Formula & Space group & Case & Method & Result & experimental value \\
\hline
Cd3Zn3S5Te & P3m1 & - & DFT (r2SCAN) & lattice parameter a 4.068 angstrom; cell length c 20.02 angstrom; ρ 4.755 g/cm3; avg. NN distance rNN 2.412 angstrom & - \\
Tb5Ni2In4 & Pbam & - & DFT (PBE) & lattice parameter a 8.030 angstrom; unit-cell parameter b 18.00 angstrom; cell length c 3.611 angstrom & a = 7.907 Å (130 K, neutron powder diffraction, on the paper's own axes) \\
SmGd3Al4O12 & Pm & - & PBE+U & lattice parameter a 5.296 angstrom; unit-cell parameter b 7.521 angstrom; cell length c 5.371 angstrom; β (conventional cell) 90.10 ° & - \\
BCuS2 & I-42d & - & DFT (PBEsol) & lattice parameter a 4.946 angstrom; cell length c 9.012 angstrom; ρ 4.172 g/cm3; avg. NN distance rNN 2.014 angstrom; shortest bond length from S to its first coordination sphere 1.938 angstrom; longest S bond length in the first coordination shell 1.938 angstrom & a = 5.044, c = 8.947 Å (powder X-ray diffraction) \\
wurtzite GeSi & P6_3mc & uniaxially strained by -1.5% along [11-20] & DFT (PBE) & lattice parameter a 3.937 angstrom; cell length c 6.515 angstrom; ρ 3.861 g/cm3; avg. NN distance rNN 2.404 angstrom; shortest bond length from Si to its first coordination sphere 2.404 angstrom; longest Si bond length in the first coordination shell 2.432 angstrom & - \\
BaO6SrZr2 & P4/mmm & - & DFT (r2SCAN) & lattice parameter a 4.178 angstrom; cell length c 8.356 angstrom; ρ 5.731 g/cm3; avg. NN distance rNN 2.253 angstrom & - \\
Si2GeSn & Pmma & - & DFT (LDA) & lattice parameter a 4.001 angstrom; unit-cell parameter b 4.056 angstrom; cell length c 11.51 angstrom; ρ 4.399 g/cm3; avg. NN distance rNN 2.438 angstrom; shortest bond length from Si to its first coordination sphere 2.384 angstrom & - \\
wurtzite AlN & P63mc & +2% uniaxial strain along [0001] & DFT (PBEsol) & lattice parameter a 3.103 angstrom; cell length c 5.088 angstrom; ρ 3.208 g/cm3; avg. NN distance rNN 1.897 angstrom; shortest bond length from N to its first coordination sphere 1.897 angstrom; longest N bond length in the first coordination shell 1.921 angstrom & unstrained AlN (cph, P63mc): a = 3.11, c = 4.965 Å; unstrained AlN (wurtzite, P63mc): density 3.27 g/cm³ (ceramic) \\
MoTa6 & C2/m & - & DFT (PBEsol) & lattice parameter a 10.31 angstrom; unit-cell parameter b 3.242 angstrom; cell length c 7.313 angstrom; ρ 16.23 g/cm3; avg. NN distance rNN 2.771 angstrom; β (conventional cell) 98.35 ° & - \\
AlAs3In5P3 & P3m1 & - & DFT (PBEsol) & lattice parameter a 4.183 angstrom; cell length c 20.49 angstrom; ρ 4.915 g/cm3; avg. NN distance rNN 2.536 angstrom; shortest bond length from P to its first coordination sphere 2.539 angstrom; longest P bond length in the first coordination shell 2.555 angstrom & - \\
C2CuInO6 & R-3 & - & DFT (PBEsol) & lattice parameter a 4.791 angstrom; cell length c 15.58 angstrom; ρ 4.799 g/cm3; avg. NN distance rNN 1.476 angstrom; shortest bond length from C to its first coordination sphere 1.297 angstrom; longest C bond length in the first coordination shell 1.297 angstrom & - \\
FMoSb & P-6m2 & - & rev-vdW-DF2 & lattice parameter a 3.141 angstrom; cell length c 13.04 angstrom; ρ 7.055 g/cm3; avg. NN distance rNN 2.536 angstrom & - \\
CrGa2O8Sr3 & P2_1 & - & PBE+U & lattice parameter a 5.562 angstrom; unit-cell parameter b 5.459 angstrom; cell length c 12.04 angstrom; β (conventional cell) 90.50 ° & - \\
MnSe2Zn & C2/m & (001) biaxial strain, ε = -1% & DFT (PBEsol) & lattice parameter a 6.494 angstrom; unit-cell parameter b 3.725 angstrom; cell length c 6.096 angstrom; ρ 6.267 g/cm3; avg. NN distance rNN 2.638 angstrom; shortest bond length from Zn to its first coordination sphere 2.635 angstrom & unstrained Zn0.5Mn0.5Se (alloy, wurtzite, P63mc): density 4.7869 g/cm³ (X-ray density, X-ray diffraction) \\
Co7Cu3 & Amm2 & uniaxially strained by +1% along [010] & DFT (PBEsol) & lattice parameter a 4.002 angstrom; unit-cell parameter b 2.479 angstrom; cell length c 21.55 angstrom; ρ 9.370 g/cm3; avg. NN distance rNN 2.443 angstrom; shortest bond length from Co to its first coordination sphere 2.417 angstrom & - \\
O2PbTeTi & I4mm & at a pressure of 20 GPa & DFT (PBEsol) & lattice parameter a 3.509 angstrom; cell length c 11.84 angstrom; ρ 9.448 g/cm3; avg. NN distance rNN 2.223 angstrom; shortest bond length from Ti to its first coordination sphere 1.947 angstrom; longest Ti bond length in the first coordination shell 1.947 angstrom & - \\